{"compound": "hexagonal YSF", "space_group": "P-62m", "method": "r²SCAN", "formation energy [eV/atom]": -3.31}
{"compound": "rhombohedral Cd2GeSiO6", "space_group": "R3", "method": "r²SCAN", "formation energy [eV/atom]": -1.92}
{"compound": "WAlB MAB phase", "method": "r²SCAN", "formation energy [eV/atom]": -0.33}
{"compound": "hexagonal Li-Sr-Sn compound LiSr2Sn3", "space_group": "P6/mmm", "method": "r²SCAN+rVV10", "formation energy [eV/atom]": -0.65}
{"compound": "monoclinic zinc hafnium fluoride (ZnHfF6)", "space_group": "P21/c", "method": "r²SCAN", "formation energy [eV/atom]": -3.51}
{"compound": "tetragonal cesium scandium fluoride (CsScF4)", "space_group": "P4/mmm", "method": "r²SCAN", "formation energy [eV/atom]": -3.89}
{"compound": "tetragonal CaNiPH", "space_group": "P4/nmm", "method": "r²SCAN", "formation energy [eV/atom]": -0.83}
{"compound": "trigonal Rb-Na-Au-Bi compound RbNa2Au3Bi2", "space_group": "P-3m1", "method": "r²SCAN+rVV10", "formation energy [eV/atom]": -0.22}
{"compound": "tetragonal Ni-Au-Zn compound NiAuZn", "space_group": "P4mm", "method": "r²SCAN", "formation energy [eV/atom]": -0.14}
{"compound": "LuPt2CdSb2", "space_group": "P-4m2", "method": "r²SCAN", "formation energy [eV/atom]": -0.84}
{"compound": "LuFe2B2", "space_group": "I4/mmm", "method": "r²SCAN", "formation energy [eV/atom]": -0.42}
{"compound": "GaAsO3", "space_group": "P63mc", "method": "r²SCAN", "formation energy [eV/atom]": -1.55}
{"compound": "Zn2AlPS2", "space_group": "P3m1", "method": "r²SCAN+rVV10", "formation energy [eV/atom]": -0.89}
{"compound": "cubic yttrium sulfide (Y2S3)", "space_group": "Ia-3", "system": "without spin polarization", "expt.": "Y2S3 (P21/m): formation enthalpy -1180 kJ/mol, or -2.446 eV/atom (298 K)", "method": "r²SCAN+rVV10", "formation energy [eV/atom]": -2.42}
{"compound": "monoclinic CuZnGeSi2As5", "space_group": "Cm", "method": "HSE06", "formation energy [eV/atom]": -0.12}
{"compound": "Ti3Al", "space_group": "P63/mmc", "expt.": "formation enthalpy -0.25 eV/atom", "method": "r²SCAN", "formation energy [eV/atom]": -0.30}
{"compound": "monoclinic CsGe2Br5", "space_group": "Cm", "method": "HSE06+D3", "formation energy [eV/atom]": -0.96}
{"compound": "ZnB28N28", "space_group": "P321", "method": "r²SCAN+D4", "formation energy [eV/atom]": -1.34}
{"compound": "Sc2Tc", "space_group": "I4/mmm", "method": "r²SCAN", "formation energy [eV/atom]": -0.19}
{"compound": "rhombohedral Zr4HCl4", "space_group": "R3m", "method": "r²SCAN+rVV10", "formation energy [eV/atom]": -1.47}
{"compound": "NaAg3Sc4S8", "space_group": "P-3m1", "method": "r²SCAN+rVV10", "formation energy [eV/atom]": -1.58}
{"compound": "orthorhombic Na6O2(O2)", "space_group": "Immm", "method": "r²SCAN+rVV10", "formation energy [eV/atom]": -1.26}
{"compound": "rhombohedral cesium lead lanthanum telluride (CsPb3LaTe5)", "space_group": "R3m", "method": "r²SCAN+rVV10", "formation energy [eV/atom]": -0.97}
{"compound": "Tl4CdTe3", "space_group": "I4/mcm", "method": "r²SCAN+rVV10", "formation energy [eV/atom]": -0.34}
{"compound": "verneite (Na2Ca3Al2F14)", "method": "r²SCAN+rVV10", "formation energy [eV/atom]": -3.92}
{"compound": "tetragonal Y-Pd-Be compound YPd2Be2", "space_group": "I4/mmm", "method": "r²SCAN", "formation energy [eV/atom]": -0.59}
{"compound": "orthorhombic Ba-Al-Sn compound Ba3Al2Sn2", "space_group": "Immm", "method": "r²SCAN", "formation energy [eV/atom]": -0.64}
{"compound": "Ni2PdSi", "space_group": "I4/mcm", "method": "GGA-PBE", "formation energy [eV/atom]": -0.43}
{"compound": "trigonal cobalt aluminum germanide (Co2Al2Ge)", "space_group": "P-3m1", "method": "r²SCAN", "formation energy [eV/atom]": -0.31}
{"compound": "rhombohedral RbZr3C2O2", "space_group": "R-3m", "method": "GGA-PBEsol", "formation energy [eV/atom]": -1.78}
{"compound": "fluorite-type HgF2", "expt.": "formation enthalpy -405 kJ/mol (298 K)", "method": "r²SCAN+D4", "formation energy [eV/atom]": -1.64}
{"compound": "cubic magnesium lead oxide (Mg3PbO)", "space_group": "Pm-3m", "method": "r²SCAN+rVV10", "formation energy [eV/atom]": -1.10}